Computed values

HfWO4 (P2/c), (110) surface by DFT-r2SCAN → E_vac − E_VBM 5.1 eV
Nb₂K₄O₇ (201̄) (C2/m) by DFT-r2SCAN → E_vac − E_VBM 5.1 eV
ZnAl2Te4 (I-4), (100) surface by r2SCAN+rVV10 → E_vac − E_VBM 5.5 eV
ScBiO₄ (100) (Cmmm) by DFT-r2SCAN → E_vac − E_VBM 7.8 eV
chalcopyrite copper gallium ditelluride (110) (I4̄2d) by r2SCAN+rVV10 → E_vac − E_VBM 4.9 eV
AgHg2InTe4 (I-42m), (001) surface by DFT-r2SCAN → E_vac − E_VBM 5.3 eV
rutile TiO2 (P42/mnm), (110) surface by r2SCAN+U+rVV10 → E_vac − E_VBM 7.6 eV; vs measured: ionisation energy 8 eV ((110) face)
AlIn₂N₃ (116) (I4̄m2) by r2SCAN+rVV10 → E_vac − E_VBM 5.3 eV
BiLiSiO₄ (011) (Pnma) by DFT-r2SCAN → E_vac − E_VBM 6.0 eV
Sr₄LiSi₄N₈F (110) (P4nc) by DFT-r2SCAN → E_vac − E_VBM 4.1 eV
CaLaGa3OS6 (P21), (10-2) surface by DFT-r2SCAN → E_vac − E_VBM 5.3 eV
Pb2BrCl3 (C2/m), (10-1) surface by r2SCAN+rVV10 → E_vac − E_VBM 7.3 eV
IrMg₂O₄ (010) (C222₁) by DFT-r2SCAN → E_vac − E_VBM 4.6 eV
ZrPbO₄ (100) (Cmmm) by r2SCAN+rVV10 → E_vac − E_VBM 7.6 eV
Ga₈AuCu₇O₁₆ (120) (C2/m) by DFT-r2SCAN → E_vac − E_VBM 4.9 eV